| Compound | Space group | Case | Theory | Remark | Result | expt. |
|---|---|---|---|---|---|---|
| CaBiS2Br | C2/m | biaxial ε∥ = +1%, (010) plane | DFT-r2SCAN | - | V/N 28.0 Å^3/atom | - |
| Sn3Pb2SeTe4 | C2/m | - | DFT-PBEsol | - | modulus of rigidity (Hill average) 28.63 GPa; polycrystalline Young's modulus (Hill) 71.44 GPa; mixing energy relative to Pb5SeTe4 and Sn5SeTe4 in the C2/m structure 3.316 meV atom⁻¹; Poisson's ratio (Voigt–Reuss–Hill average) 0.248; longitudinal sound velocity vl (polycrystalline) 3.422 km s⁻¹; polycrystalline shear wave velocity 1.981 km s⁻¹ | - |
| Fe2Se3 (iron(III) selenide) | R-3c | - | PET-OMat-S (machine-learned potential) | - | bulk modulus B0 98 GPa | - |
| ZnTaF6 | P312 | - | DFT-PBEsol | - | modulus of rigidity (Hill average) 20.67 GPa; polycrystalline Young's modulus (Hill) 53.58 GPa; elastic modulus C11 58.42 GPa; elastic modulus C12 31.42 GPa; elastic modulus C13 33.84 GPa; elastic modulus C33 87.39 GPa | - |
| ordered PtSn0.75Si0.25S | P1 | - | DFT (LDA) | doubtful: it includes the strain energy of another functional's geometry | formation energy per atom -0.71 eV per atom | - |
| BaCuZnAs2 | I-4m2 | - | DFT-PBEsol | - | V/N 20.9 Å^3/atom | - |
| ordered HgS0.4Se0.6 | Imm2 | - | DFT-PBEsol | - | lowest q = 0 optical phonon frequency ν_opt (minus sign if imaginary) 19.08 cm-1 | - |
| Ag3PdNi | P2/m | - | MACE-MPA-0 (machine-learned potential) | without LO-TO splitting | highest Γ-point phonon frequency 199 cm-1 | - |
| Nb4Mo3Pt | Pmmm | - | optB86b-vdW | - | electronic DOS in a window of about ±0.2 eV centered on the Fermi energy 0.741 states/eV per atom | - |
| CdMg5S4Te2 | P3m1 | - | TASK | - | harmonic mean of the directional hole effective masses 0.572 mₑ | - |
| Mg2ZnO3 | Immm | uniaxial strain ε = +0.8% along [001] | HSE06+BSE | - | n_BSE(589 nm) 1.954 | - |
| ordered ZnS0.25Se0.75 | P-4m2 | - | DFT-PBEsol | - | formation energy per atom -0.70 eV per atom | - |
| Ga7P3As4 | R3m | - | GAM | - | harmonic mean of the directional hole effective masses 0.196 mₑ | - |
| KB2AsO6 | R-3 | - | r2SCAN+D3(BJ) | - | electron effective mass m* 1.01 mₑ | - |
| alpha-AgGaO2 | R-3m | +2% uniaxial strain along [11-20] | PET-OMAD-S (machine-learned potential) | without LO-TO splitting | highest Γ-point phonon frequency 636 cm-1 | unstrained AgGaO2 (3-layer polytype, R-3m): highest zone-centre phonon 674 cm⁻¹ (powder, Raman) |
| ordered Al2Se0.5S2.5 | P1 | - | DFT-PBEsol | - | static dielectric constant ε0 9.2 | - |
| MgSe2 | R-3m | - | PET-OMat-S (machine-learned potential) | - | V/N 25.5 Å^3/atom | - |
| RbScGeBr5Cl | P1 | - | DFT-r2SCAN | - | theoretical density 3.300 g/cc; mean nearest-neighbour (NN) spacing 2.693 Å; unit-cell edge length a 6.984 Å; b-axis length 6.992 Å; cell parameter along the c axis 7.523 Å; average bond length from Cl to its 2 closest atoms 2.595 Å | - |
| hexagonal zinc sulfide | - | uniaxial strain ε = -4.5% along [1-100] | DFT-r2SCAN | - | mean strain normal to the load axis 1.329 % | - |
| Y3As2 | R-3m | - | DFT-r2SCAN | - | formation energy per atom -1.38 eV per atom | - |
| Li3NbSe3Te | R3m | - | WC | - | V/N 31.7 Å^3/atom | - |
| TiSe (titanium monoselenide) | Pnma | - | RPA@r2SCAN | - | formation energy per atom -1.26 eV per atom | TiSe (phase not stated): formation enthalpy -222 kJ/mol (298.15 K, provisional value, uncertainty 42 kJ/mol, phase homogeneity range uncertain, calorimetry) |
| LaNiAs | P63/mmc | - | DFT-PBEsol | - | electronic DOS in a window of about ±0.2 eV centered on the Fermi energy 0.432 states/eV per atom | - |
| Ta9Sn2Pb | C2/m | - | PET-OMAD-S (machine-learned potential) | - | V/N 18.4 Å^3/atom | - |